Calculations on InGaAlSb₃ (P1) (Cm order) with PBEsol yield a theoretical E_gap of 0.0 eV.

Calculations on C₂Cl₃N (P2₁/c) (at 1.5 GPa) with B3LYP yield a theoretical E_gap of 6.1 eV.

With PET-MAD-S 1.6 (machine-learned potential), we obtain for In₄BAs₄Sb (R3m) a lowest zone-center optical phonon frequency (negative if imaginary) of 28.95 cm-1.

Calculations on LaAgC (P4/nmm) with HSE06 (remark: doubtful: it includes the strain energy of another functional's geometry) yield an enthalpy of formation of 0.5 eV per atom.

With EAM (force field), we obtain for D0a TaNi₃ (+1% uniaxial strain along [100]) a volume per atom of 12 A^3/atom. Measurements on unstrained TaNi3 (Pmmn) find a volume of 12.22 Å³/atom (diffraction).

With r2SCAN, we obtain for InAlPSb (P222₁) a theoretical direct gap Eg,dir of 0.662 eV.

With r2SCAN, we obtain for Zr₂FeN (P6₃/mmc) (remark: doubtful) a lowest zone-center optical phonon frequency (negative if imaginary) of 60.90 cm-1.

With HSE06, we obtain for Na₄CdAs₂ (R3̄m) (+2.4% biaxial strain in the (0001) plane, other dimensions held) a theoretical E_gap of 1.0 eV.

Calculations on MnFe₄Al₃ (P4/mmm) (-1% uniaxial strain along [001]) with LDA (remark: doubtful) yield a total magnetic moment per atom of 0.1 μB per atom.

With PBEsol, we obtain for InGa₆N₄Sb₃ (Cm) a DOS within ~0.4 eV of EF of 0.242 states/eV per atom.

With HSE06, we obtain for AuCu3-type YTl₃ (Pm3̄m) (on the lattice of UTl3) a theoretical E_gap of 0.0 eV. Measurements on unstrained YTl3 (L1_2, Pm-3m) find a band gap of 0 eV (a metal, no gap).

With PBEsol, we obtain for orthorhombic BaCu₂Se₂ a strong optical absorption onset E_onset at 10 μm⁻¹ of 1.758 eV, a reflectance at 589 nm of 36.27 %, a refractive index n (λ = 589 nm) of 3.848, an optical extinction coefficient at a wavelength of 589 nm of 0.806, a refractive index n (λ = 193 nm) of 2.141 and an optical extinction coefficient at a wavelength of 193 nm of 2.169.

With mBJ, we obtain for Al₅P₂As₃ (I4̄m2) (at 2 GPa) an optical transition energy (median) of 5.284 eV.

Calculations on C5H13Cl3N2Mg (P21) with SevenNet-0+D3(BJ) (machine-learned potential) yield a GH of 4.75 GPa, a VRH-averaged elastic modulus E of 12.86 GPa and a Poisson's ratio (Hill) of 0.354.

With vdW-DF-cx, we obtain for BaLaPd₂P₂ (P3̄m1) (-1.2% biaxial strain in the (0001) plane) a DOS within ~0.2 eV of EF of 0.262 states/eV per atom.

Calculations on double perovskite NaLa₂TaO₆ (-1% biaxial strain in the (001) plane) with r2SCAN yield a theoretical E_gap of 4.6 eV.

Calculations on C (R-3m) (+1% uniaxial strain along [0001], other dimensions held) with GFN1-xTB (tight binding) yield a theoretical E_gap of 0.0 eV. In the lab, unstrained C (phase not stated) shows a band gap of 5.33 eV (insulating carbon (diamond)).

With HSE06, we obtain for TiCu2Al (Fm-3m) an incompressibility of 141 GPa.

With LDA, we obtain for CuInOTe (P4/nmm) (remark: doubtful: it includes the strain energy of another functional's geometry) an enthalpy of formation of -0.7 eV per atom.

Calculations on NaMnPO₅ (P1̄) (+4.5% shear strain between [001] and [010]) with PET-OMat-S (machine-learned potential) yield an E(ε) − E(0) of 2.138 meV/atom and a shear stress τ of 1.383 GPa.

With r2SCAN, we obtain for SrTa4O11 (P6322) (+2% uniaxial strain along [1-100]) an E(ε) − E(0) of 0.432 meV/atom and a uniaxial stress (tension positive) of 1.048 GPa.

With HSE06, we obtain for Mg₆Te₅Se (C2/m) a minimum first-shell distance around Te of 2.909 angstrom and a first-shell Te bond distance (max.) of 3.043 angstrom.

With HSE06, we obtain for CsKTeSe (P3m1) (+1.2% uniaxial strain along [11-20]) a mean strain normal to the load axis of -0.307 %.

Calculations on Ag₂SnWO₆ (R3) with CHGNet 0.3.0+D3(BJ) (machine-learned potential) yield an elastic tensor component C11 of 146.7 GPa, an elastic tensor component C12 of 95.43 GPa, an elastic tensor component C13 of 54.05 GPa, an elastic tensor component C33 of 65.66 GPa and an elastic tensor component C44 of -1.00 GPa.